According to DFT (r2SCAN), AlO(OH) (Cmc2_1, No. 36) has a volume of 8.0 Å³/atom. In the lab, AlO(OH) (Cmc21) shows a volume of 8.16 Å³/atom (diffraction).
According to DFT (r2SCAN), the (110) Sc6RhN4 surface (I4/mmm, No. 139) has a work function of 3.03 eV.
At the DFT (r2SCAN) level, V11ReSi4 (I-42m, No. 121) shows a volume of 12.8 Å³/atom.
At the DFT (r2SCAN) level, TiTaVO6 (P4_2nm, No. 102) shows a lowest optical vibration at Γ of -176 cm⁻¹.
At the DFT (r2SCAN) level, the (001) Ca5Sn2Ge2Te3 surface (P4/mmm, No. 123) shows a surface energy of 0.33 J/m2.
At the G0W0 with the Bethe-Salpeter equation (from r²SCAN) level, CrO3 (Pnma) shows an energy of the lowest direct exciton by G0W0 and the Bethe-Salpeter equation of 2.35 eV and a binding energy of the lowest singlet exciton on G0W0's levels of 1.58 eV.
At the DFT (r2SCAN) level, Ca2CuZn2AsP2 (P6_3mc, No. 186) shows a net moment of 0.00 μB/atom.
At the Boltzmann equation in r²SCAN level, ZnPt2O3 (I-4m2, No. 119) (temperature: 300) shows a mean lattice thermal conductivity at 300 K by the Boltzmann equation in r2SCAN of 35.89 W/(m K), a lattice thermal conductivity in its worst direction at 300 K by the Boltzmann equation in r2SCAN of 16.36 W/(m K), a ratio of the best direction's lattice thermal conductivity to the worst's at 300 K by the Boltzmann equation in r2SCAN of 2.79, a mean width of the phonons, as a share of their frequency, at 300 K by the Boltzmann equation in r2SCAN of 0.47 % and a share of the lattice thermal conductivity that is tunnelling between modes at 300 K by the Boltzmann equation in r2SCAN of 0.30 %.
At the r²SCAN+U level, stishovite (SiO2) (P42/mnm) shows a computed least direct gap of 6.51 eV. Measurements on SiO2 (P42/mnm) find an optical gap of 8.75 eV (single crystal, 290 K, optical absorption threshold).
According to hybrid DFT (HSE06), PtAs2 (Pa-3, No. 205) has a net moment of 0.00 μB/atom.
At the Boltzmann equation in PET-MAD, on a structure that the potential relaxed and DFT didn't level, K3NaLi2P18 (P1, No. 1) (temperature: 300) shows a mean lattice thermal conductivity at 300 K by the Boltzmann equation in a learned potential of 0.31 W/(m K), a lattice thermal conductivity in its best direction at 300 K by the Boltzmann equation in a learned potential of 0.33 W/(m K), a lattice thermal conductivity in its worst direction at 300 K by the Boltzmann equation in a learned potential of 0.28 W/(m K), a ratio of the best direction's lattice thermal conductivity to the worst's at 300 K by the Boltzmann equation in a learned potential of 1.20, a mean lattice thermal conductivity with one isotope of each element at 300 K by the Boltzmann equation in a learned potential of 0.31 W/(m K) and a mean width of the phonons, as a share of their frequency, at 300 K by the Boltzmann equation in a learned potential of 6.91 %.
At the DFT (r2SCAN) level, Li3SnSb3Te7 (R3) shows a density of 5.61 g/cm³, an energy above competing phases of 18 meV/atom and a cohesive energy of 2.73 eV/atom.
According to DFT (r2SCAN), TlCuCd2Sb2S6 (I-42m, No. 121) has an energy of formation of -0.51 eV/atom.
According to r²SCAN+rVV10, Sn3IrF3 (R3m, No. 160) has a density of 7.38 g/cm³ and a cohesive energy of 4.65 eV/atom.
At the DFT (r2SCAN) level, the (021) HfO2 surface (Pbcn, No. 60) shows a surface energy of 1.61 J/m2.
At the DFT (r2SCAN) level, the (0001) Mg2TiB6 surface (P6/mmm, No. 191) shows a surface energy of 1.92 J/m2.